{"formula": "PuRh3B2", "sg": "No. 191", "xc": "PBEsol+SOC", "theoretical band gap [eV]": 0.0}
{"formula": "TaNbGaC", "sg": "No. 6", "case": "1/1 superlattice", "xc": "DFT (PBEsol)", "theoretical band gap [eV]": 0.0}
{"formula": "HfFeZn2Ag2", "sg": "No. 115", "case": "2/2 superlattice", "xc": "r2SCAN meta-GGA", "bulk modulus [GPa]": 113}
{"formula": "Zn2HfSnO6", "sg": "R3", "case": "1 + 1 superlattice", "xc": "MS-B86bl", "remark": "doubtful: it includes the strain energy of another functional's geometry", "formation energy [eV/atom]": -1.9}
{"formula": "AgGa2S3Br", "sg": "No. 8", "xc": "r²SCANh", "theoretical band gap [eV]": 2.4}
{"formula": "delta1-molybdenum mononitride", "xc": "r2SCAN meta-GGA", "volume [Å³/atom]": 10, "expt.": "MoN (P63mc): volume = 10.01 Å³/atom (diffraction)"}
{"formula": "NbNiPd", "sg": "No. 59", "case": "2/2 superlattice", "xc": "DFT (PBEsol)", "reflectance at 589 nm [%]": 56.59, "refractive index at 589 nm": 4.019, "extinction coefficient at 589 nm": 3.441, "refractive index at 193 nm": 1.019, "extinction coefficient at 193 nm": 2.396}
{"formula": "LaCmCl6", "sg": "No. 174", "xc": "PBE0-1/3", "largest spin moment on one atom [μB]": 6.765}